Calculated properties

Calculations on Hg3Zn12S3As2Se10 (Cm) (middle pair) with PBEsol+D3(BJ) yield a calculated widest gap near the Fermi level of 0.561 eV and a calculated gap between filled and empty levels of 0.000 eV.

With vdW-DF-cx, we obtain for Al2NP (#26) a calculated widest gap near the Fermi level of 0.602 eV and a calculated gap between filled and empty levels of 0.602 eV.

With GW (G₀W₀@r2SCAN), we obtain for a neutral B monovacancy (V_B) in LiYB4H16 (#111) (supercell size: 44 atoms) a calculated widest gap near the Fermi level of 4.837 eV and a calculated gap between filled and empty levels of 2.992 eV.

With HSE06+D3(BJ), we obtain for a neutral S vacancy (next to 1 H) in HSbS2 (P-1) (32-atom cell) a calculated widest gap near the Fermi level of 2.073 eV and a calculated gap between filled and empty levels of 2.073 eV.

With HSE12s, we obtain for Zn substituting for Ti in geikielite (MgTiO3) (R-3) (1 in 8) a calculated widest gap near the Fermi level of 3.569 eV, a calculated gap between filled and empty levels of 1.670 eV, a net spin moment of the cell of 2 μB and a largest spin moment on one atom of 0.449 μB. Experiment gives undoped MgTiO3 (R-3) a band gap of 3.7 eV (298 K).

With HSE06, we obtain for a neutral S monovacancy (V_S) in KMgAgS2 (#13) (supercell size: 40 atoms) a calculated widest gap near the Fermi level of 2.375 eV and a calculated gap between filled and empty levels of 2.375 eV.

Calculations on Sb substituting for S (site 3 of 3) in MgLa3AlS7 (P63) (1 in 14) with r²SCAN yield a calculated widest gap near the Fermi level of 1.072 eV and a calculated gap between filled and empty levels of 0.505 eV.

Calculations on Li2Sn2Se3 (#2) with HSE06 yield a calculated widest gap near the Fermi level of 0.688 eV and a calculated gap between filled and empty levels of 0.688 eV.

Calculations on Sn substituting for In (site 3 of 3) in Sc3In3Ga2N8 (Pm) (1 in 6) with HSE06 yield a calculated widest gap near the Fermi level of 1.997 eV and a calculated gap between filled and empty levels of 0.000 eV.

With N12, we obtain for La2CN3Cl (#65) a calculated widest gap near the Fermi level of 1.912 eV and a calculated gap between filled and empty levels of 1.912 eV.

Calculations on Cu on the Ge site (Cu_Ge) in Ni2GeO4 (#227) (1 in every 8 substituted) with r2SCAN+rVV10 (remark: doubtful) yield a calculated widest gap near the Fermi level of 1.552 eV and a calculated gap between filled and empty levels of 0.058 eV.

Calculations on Co on the Si site (Co_Si) in Lu2SiO5 (#14) (1 in every 4 substituted) with N12-SX yield a calculated widest gap near the Fermi level of 2.492 eV, a calculated gap between filled and empty levels of 1.898 eV, a net spin moment of the cell of 5 μB and a largest spin moment on one atom of 3.117 μB. Experimentally, undoped Lu2SiO5 (C2/c) has an optical gap of 6.6 eV (8 K).

With TASK, we obtain for AgHg2AlTe4 (#121) a calculated widest gap near the Fermi level of 0.851 eV and a calculated gap between filled and empty levels of 0.851 eV.

Calculations on neutral Cu on the Fe site (Cu_Fe) in AgCuFe2O4 (#187) (supercell size: 32 atoms) with r2SCANh (remark: doubtful) yield a calculated widest gap near the Fermi level of 0.500 eV, a calculated gap between filled and empty levels of 0.500 eV, a net spin moment of the cell of 33 μB and a largest spin moment on one atom of 4.192 μB.

Calculations on a neutral Se vacancy (site 3 of 3) in CdSe (R3m) (42-atom cell) with HSE06 yield a calculated widest gap near the Fermi level of 2.136 eV and a calculated gap between filled and empty levels of 2.136 eV. In experiments on CdSe (phase not stated), the band gap is 1.7 eV (n-type electrode).

Calculations on B on the O site (B_O) in pyrite-type MgO2 (with 6.25% boron) with PBEsol+D3(BJ) yield a calculated widest gap near the Fermi level of 2.086 eV and a calculated gap between filled and empty levels of 0.000 eV. Measurements on MgO2 (Pa-3) find an optical gap of 4.41 eV (nanostructure, UV-Vis absorption).

Calculations on neutral Sn on the Pb site (Sn_Pb) in Rb4Zn2PbSn (#38) (supercell size: 32 atoms) with HSE06 yield a calculated widest gap near the Fermi level of 0.733 eV and a calculated gap between filled and empty levels of 0.733 eV.

Calculations on alpha-MoO3 (Pnma) with evGW0@r2SCAN yield a calculated widest gap near the Fermi level of 3.746 eV and a calculated gap between filled and empty levels of 3.746 eV. Experimentally, it has a band gap of 2.9 eV.

Calculations on CsPbI3 (#63) with DD-r2SCANH yield a calculated widest gap near the Fermi level of 3.961 eV and a calculated gap between filled and empty levels of 3.961 eV.

Calculations on InNbO4 (#12) with r²SCAN yield a calculated widest gap near the Fermi level of 3.990 eV and a calculated gap between filled and empty levels of 3.990 eV.

Calculations on PbFe2P4O14 (#2) with r2SCAN+rVV10 (remark: not the ground state) yield a calculated widest gap near the Fermi level of 1.667 eV and a calculated gap between filled and empty levels of 1.667 eV.

Calculations on a neutral Cu interstitial in Cs2SbSnH (P-1) (30-atom cell) with DSH yield a calculated widest gap near the Fermi level of 1.035 eV, a calculated gap between filled and empty levels of 1.035 eV, a net spin moment of the cell of 1 μB and a largest spin moment on one atom of 0.191 μB.

Calculations on a neutral S vacancy (site 2 of 2) in Cd6S5Se (P31m) (36-atom cell) with HSE06 yield a calculated widest gap near the Fermi level of 2.573 eV and a calculated gap between filled and empty levels of 2.573 eV.

With DD-RSH-CAM, we obtain for a neutral Te interstitial in Cs2TeI6 (Fm-3m) (36-atom cell) a calculated widest gap near the Fermi level of 2.145 eV and a calculated gap between filled and empty levels of 2.145 eV. When undoped Cs2TeI6 (Fm-3m) is measured, the optical gap is 1.59 eV (UV-vis reflectance).